DFT results

Cd2SeTe(11-20) surface [P3m1], 9.1 Å thick
functional: PBE
mean NN distance: 2.685 Å
film thickness (nucleus to nucleus): 7.564 Å
shortest interatomic contact: 2.610 Å

AlAs, (110)-oriented film, slab thickness of about 14 Å
functional: PBE
electron affinity (EA): 4.42 eV

WTiMo2Te8 [Pmm2]
functional: LDA
near-Fermi-level density of states (DOS, window half-width ≈ 0.4 eV): 0.450 states/eV per atom

L21 CrCo2Al(110) surface, 4.0 Å thick
functional: WC
remark: doubtful: it includes the strain energy of another functional's geometry
specific surface energy: 2.55 J m⁻²

In [I4/mmm], (001) surface, 14.0 Å film
functional: PBEsol
near-Fermi-level density of states (DOS, window half-width ≈ 0.2 eV): 0.497 states/eV per atom

zinc-blende BeS [F-43m], (110) surface, 20.7 Å film
functional: r2SCAN
mean NN distance: 2.087 Å
film thickness (nucleus to nucleus): 19.14 Å
shortest interatomic contact: 2.019 Å

tetragonal MoO2
functional: PBE
atomic volume: 11.6 Å3/atom
measured: volume 11.02 Å³/atom (diffraction)

Ga3As2Sb [Imm2], (010) surface, 18.8 Å film
functional: PET-OMAD-S (machine-learned potential)
specific surface energy: 0.65 J m⁻²

MoRu [P-6m2], Va_Ru× center, 36-atom simulation cell, +1.2% equibiaxial strain parallel to (0001)
functional: PBEsol
mean radial shift ⟨Δr⟩ of the defect's first neighbours (negative if inward): -0.005 Å
maximum atomic displacement in the host lattice: 0.058 Å

SnCO4 [I-4]
functional: MACE-MPA-0 (machine-learned potential)
atomic volume: 13.4 Å3/atom

fluorite-type CoSi2(110) surface [Fm-3m], 5.6 Å thick
functional: rev-vdW-DF2
remark: doubtful: it includes the strain energy of another functional's geometry
specific surface energy: 1.93 J m⁻²

CaFe2PAs(100) surface [I4mm], 5.7 Å thick
functional: PBE
remark: doubtful
near-Fermi-level density of states (DOS, window half-width ≈ 0.2 eV): 0.925 states/eV per atom

Ge4BiSb3Se10 [Pm]
functional: WC
remark: doubtful: it includes the strain energy of another functional's geometry
excess enthalpy over a mechanical mixture of Cm Ge2Sb2Se5 and Cm Ge2Bi2Se5: 1.341 meV/atom

MnSeO4 [Cmcm], Mn_Se× center, 36-atom simulation cell
functional: B3LYP
remark: not the ground state
calculated widest band gap in the vicinity of the Fermi level: 1.409 eV
calculated gap between the highest occupied and lowest unoccupied levels: 0.715 eV
total spin moment per cell: 31 μB
maximum site-projected spin moment: 3.989 μB

α-quartz SiO2
functional: PBE+D4
calculated band gap: 6.33 eV
measured: band gap 8.9 eV (α-quartz)

CaCuP [P63/mmc]
functional: PBE
remark: doubtful
near-Fermi-level density of states (DOS, window half-width ≈ 0.4 eV): 0.119 states/eV per atom